DFT results

HSE06 run on Ag2O3 (Fdd2), neutral O vacancy, O-rich finished: formation energy = 0.13 eV
r2SCAN run on MgIrSi (Pnma), (100) surface finished: workfunction = 3.47 eV
r2SCAN run on orthorhombic In2Mo3O12, (100)-oriented surface finished: surface energy σ = 0.41 J/m^2
r2SCAN for the defects, against the other code's G0W0 band edges run on BaTi4O9 (Pmmn) finished: depth of the n-type pinning level below the G₀W₀ quasiparticle CBM = 0.51 eV
r2SCAN run on Cu3Ho3Sb4 (I-43d) finished: cell volume per atom = 21.5 A^3/atom
r2SCAN run on Ca2AgTaO6 (P21/m) finished: enthalpy of formation = -2.50 eV atom⁻¹
r2SCAN+D4 run on BN (Fmm2) finished: ρ_calc = 2.29 g/cm3, energy above the convex hull of competing phases = -1225 meV/atom [measured: BN (cubic, F-43m): density 3.48 g/cm³ (theoretical full density)]
r2SCAN run on V2Pt3 (I4/mmm) finished: shear modulus = 115 GPa, Young's modulus E = 294 GPa
r2SCAN, with faces that a learned potential relaxed and DFT didn't run on Sn2WO5 (P21/c) finished: nanoparticle formation energy ΔEf at a size of 5 nm, using slab models relaxed only with a machine-learned interatomic potential = -1.818 eV atom⁻¹
r2SCAN run on wurtz-kesterite Cu2S4SiZn finished: ρ_calc = 4.04 g/cm3, energy above the convex hull of competing phases = -17 meV/atom, cohesive energy (E_coh) = 3.89 eV atom⁻¹ [measured: Cu2S4SiZn (orthorhombic, Pmn21): density 3.94 g/cm³]
r2SCAN run on Hf7O16W (P1), (110)-oriented surface (remark: may be polar) finished: surface energy σ = 1.53 J/m^2
r2SCAN run on orthorhombic NaO3Ta (Pnma) finished: enthalpy of formation = -2.90 eV atom⁻¹ [measured: formation enthalpy -1378 kJ/mol (orthorhombic perovskite, powder, 298 K, oxide melt solution calorimetry with thermochemical cycle)]
r2SCAN run on LiO6Ru2 (P42/mnm), (201)-oriented surface finished: surface energy σ = 0.75 J/m^2
r2SCAN with spin-orbit coupling run on ordered Mg0.75Zn0.25Te (P-43m) finished: ΔE_valley (VBM, r2SCAN) = 0.000 meV
r2SCAN+rVV10 run on Cd4Cu8RuSe8Sn3Te8 (Imm2) finished: net spin moment = 0.00 Bohr magnetons per atom
LDA run on ZrTi2 (P6/mmm), (11-20) surface finished: surface energy σ = 2.08 J/m^2
r2SCAN run on MgCu2 (Fd-3m), (311) surface finished: workfunction = 4.06 eV
PBEsol run on AlC3Ta4 MAX phase finished: ρ_calc = 12.95 g/cm3, energy above the convex hull of competing phases = 0 meV/atom, electronic DOS g(EF) = 0.34 per eV per atom [measured: density 13.2 g/cm³ (β, 413 MAX phase)]
r2SCAN+rVV10 run on Ba2GaPt (R3m) (remark: the magnetic order is undecided) finished: net spin moment = 0.19 Bohr magnetons per atom
HSE06 run on BaCdSe2 (Pnma) finished: computed band gap Eg = 2.08 eV
G0W0 from r2SCAN, before the exciton run on NaInSi2O6 (C2/c) finished: computed G₀W₀ quasiparticle gap (excitonic effects neglected) = 6.96 eV
the study of a defect (r2SCAN, along one configuration coordinate) run on C2HfN4 (Pbcn), La atom occupying a Hf lattice site finished: full width at half maximum of the defect emission at room temperature = 0.56 eV, Huang–Rhys parameter S of the defect center = 10.8
r2SCAN run on B2BeCo5Ti2 (P4/mbm) finished: formation energy of the most stable exchange antisite pair = 1.37 eV
HSEsol run on As16Mg8Sn7Zr (I-4) finished: enthalpy of formation = -0.40 eV atom⁻¹
r2SCAN+rVV10 run on BeCu2GeTe4 (I-42m) finished: bulk modulus = 59 GPa
r2SCAN run on Cu2Ga3Hf2 (I4/mmm) finished: ρ_calc = 10.32 g/cm3, energy above the convex hull of competing phases = 266 meV/atom, cohesive energy (E_coh) = 4.31 eV atom⁻¹, electronic DOS g(EF) = 0.47 per eV per atom
r2SCANh run on In7LuO28Si8 (C2), spin-unpolarized finished: cell volume per atom = 12.0 A^3/atom
r2SCAN run on AsO4Tl3 (P63) finished: net spin moment = 0.00 Bohr magnetons per atom
r2SCAN run on chalcopyrite AgInTe2, (110)-oriented surface finished: r2SCAN energy change on adsorption of CH4 without dissociation = -0.10 eV
HSE06 run on AuF5Mg (P-1) finished: computed direct band gap = 4.52 eV
HSE06 run on Bi16Sc15NbO48 (P1) finished: computed band gap Eg = 1.37 eV
r2SCAN run on AuRaSi3Sr (Fmmm) finished: cell volume per atom = 25.9 A^3/atom